Computed values

With r²SCAN+D3(BJ), we obtain for an Ir-for-Nb substitution (IrNb) in fergusonite LaNbO₄ (C2/c, No. 15) (substitution level 1/4) a net spin moment of the cell of 2 μB.

Calculations on La₃NPBi (P2₁/m, No. 11) with PBEsol yield a volume of 29.8 Å³/atom.

Calculations on a neutral O vacancy in AuO (C2/c) (32-atom cell, O-rich) with r2SCAN yield a formation energy of 1.70 eV.

With MS-PBEl, we obtain for the (100) surface of HfIr2In (I4/mmm) (8.6 Å film) a work function of 4.24 eV.

Calculations on a Li-for-Si substitution (LiSi) in CuSiO₃ (Pmma, No. 51) (dopant: Li, 12.5%) with HSE06+D3(BJ) (remark: not the ground state) yield a calculated widest gap near the Fermi level of 1.190 eV, a net spin moment of the cell of 5 μB and a largest spin moment on one atom of 0.762 μB. Experimentally, undoped CuSiO3 (dehydrated dioptase, R-3) has a band gap of 3.52 eV (powder, 300 K, UV-VIS reflectance).

Calculations on the (110) surface of WMoAl2 (P4mm) (9.1 Å film) with HSE03+SOC yield a density of states within about 0.2 eV of the Fermi level of 0.388 states/eV per atom.

With r2SCAN, we obtain for an In-for-Mg substitution (InMg) in wurtzite MgTe (P6₃mc, No. 186) (substitution level 1/18) a substitution energy of 2.11 eV.

Calculations on SbGaTe3 (P21/m) with HSE06+D3 yield a calculated band gap of 0.63 eV.

With HSE06, we obtain for MgSnN₂ (Pna2₁, No. 33) (remark: doubtful: two programs disagree under PBEsol) a formation energy of -0.36 eV/atom.

With RS-DDH+SOC, we obtain for a neutral Hg antisite on the Zn site (HgZn) (site 1 of 5) in HgZn₅Se₆ (P1, No. 1) (24 atoms per supercell) a calculated widest gap near the Fermi level of 1.384 eV and a calculated gap between filled and empty levels of 1.384 eV.

With r2SCAN, we obtain for In substituting for Pd (site 1 of 4) in NbPd9Ag2 (P4/mmm) (1 in 18) a density of states within about 0.4 eV of the Fermi level of 0.788 states/eV per atom.

With r2SCAN, we obtain for Zn substituting for As (next to 2 Hf and 4 La) in La4HfAs5 (I4) (1 in 15) a density of states within about 0.4 eV of the Fermi level of 0.322 states/eV per atom.

Calculations on CsHgBrI₂(010) surface (P2₁/m, No. 11) (13.4 Å thick film) with LDA yield a calculated smallest direct gap of 2.191 eV.

With PET-MAD-S 1.6 (machine-learned potential), we obtain for HfMoSb4 (Cm) a formation energy of -0.21 eV/atom.

With HISS, we obtain for VMo₂(001) surface (I4/mmm, No. 139) (18.4 Å thick film) a calculated band gap of 0.00 eV.

With HSE06@PBE, we obtain for a 2D form of W₂S₃Se (Cm, No. 8) (thickness 1 layer) (remark: doubtful) an ionization energy of 5.90 eV.

With MACE-MPA-0+D3(BJ) (machine-learned potential), we obtain for SrCuBiS₃ (P2₁/m, No. 11) a volume of 23.2 Å³/atom.

With r2SCAN, we obtain for a neutral Be-on-P antisite (site 2 of 4) in BeP2 (P21/c) (24-atom cell) a mean outward shift of the defect site's first shell of neighbours of 0.144 Å and a largest shift of a host atom of 0.381 Å.

With r²SCAN+SOC, we obtain for a neutral Cd antisite on the Zn site (CdZn) in CdZn₃S₃Te (R3m, No. 160) (32 atoms per supercell, pure elements as reference) (remark: doubtful: it includes the strain energy of another functional's geometry) a formation energy of 0.19 eV.

Calculations on Sb substituting for Be in orthorhombic BeSiN2 (Pna21) (1 in 8) with HSE06 yield a calculated widest gap near the Fermi level of 2.274 eV, a calculated gap between filled and empty levels of 0.776 eV and a net spin moment of the cell of 1 μB.

With HSE06, we obtain for a neutral La monovacancy (VLa) in La₂IrPt₃Ga₄ (P4̄m2, No. 115) (30 atoms per supercell) a density of states within about 0.4 eV of the Fermi level of 0.445 states/eV per atom.

With PBEsol, we obtain for a thin (010)-oriented layer of Ba₂InPbP (thickness t ≈ 10 Å (ordered-cell indices), Ga substitution at the outermost In sites) a calculated band gap of 0.00 eV.

Calculations on the (10-10) surface of RhPdO2 (R-3m) (3.5 Å film) with HISS yield a density of states within about 0.2 eV of the Fermi level of 0.533 states/eV per atom.

Calculations on a (010) slab of scrutinyite (PbO₂) (5.9 Å thick film) with r2SCAN yield an electron affinity of 6.92 eV.